Computed values

ordered CuAl$_{0.5}$Ga$_{0.5}$O$_2$ in Imm2, orthorhombic, +1% (001) biaxial strain, out-of-plane dimension fixed / DFT-LDA / electron effective mass: 0.52 electron masses
alpha-gold monoselenide, initial structure: C2/m, variant 2 / DFT-LDA / density of states within about 0.2 eV of the Fermi level: 0.172 states/eV per atom
W2V2Ge3Si5 in Pm / SCAN / density of states within about 0.4 eV of the Fermi level: 0.311 states/eV per atom
Al$_2$LaO$_6$Sc in I$\bar{4}$2m, tetragonal / BLYP / hole mass (harmonic mean over directions): 1.100 m_e
elpasolite InKRb2F6, (001) in-plane biaxial strain of +1.2% / GGA-PBE / electron effective mass: 0.56 electron masses
SSeSn in P6$_3$mc, hexagonal, +0.8% equibiaxial strain in (0001) / B3PW91 / calculated band gap: 1.6 eV; vs experiment: SSeSn (alloy, P-3m1): band gap 1.59 eV (nanostructure, diffuse reflectance)
TaW3Si3Ge in Pmm2, -2.4% biaxial strain in the (100) plane / PET-OMAD-S (machine-learned potential) / volume: 15 Å³ per atom
rocksalt titanium monocarbide / GGA-PBE / volume: 10 Å³ per atom; vs experiment: volume 10.13 Å³/atom (diffraction)
ordered SnS$_{0.5}$Te$_{0.5}$, free-standing 2D crystal, biaxially strained in plane by +1% / LAK / energy relative to the unstrained cell: 1.806 meV/atom / mean in-plane stress, positive in tension: 0.569 N/m
Hg5ZnS5Se in P2 / PET-OMAD-S (machine-learned potential) / formation energy: -0.3 eV per atom
Fe$_9$NiSn$_2$ in Cmmm, orthorhombic / MACE-MPA-0 (machine-learned potential) / lowest optical phonon at the zone centre (negative if imaginary): 58.78 cm⁻¹
ordered ZnS$_{0.5}$Te$_{0.5}$ in P3m1, trigonal, at 1 gigapascals / PET-MAD-S 1.6 (machine-learned potential) / lowest optical phonon at the zone centre (negative if imaginary): 56.34 cm⁻¹
ordered WS$_{0.75}$Se$_{1.25}$ in P3m1, trigonal, +1% equibiaxial strain in (0001) / PBE+D3(BJ) / electron effective mass: 0.56 electron masses
WSiC2 in P3m1, +1% uniaxial strain along [11-20] / PET-OMat-S (machine-learned potential) / volume: 12 Å³ per atom
wurtzite SiGe in P63mc / GGA-PBEsol (remark: doubtful: it includes the strain energy of another functional's geometry) / energy relative to the P3m1 structure: 11.84 meV/atom
IrNaSi$_3$ in I4mm, tetragonal / GGA-PBE / formation energy: -0.2 eV per atom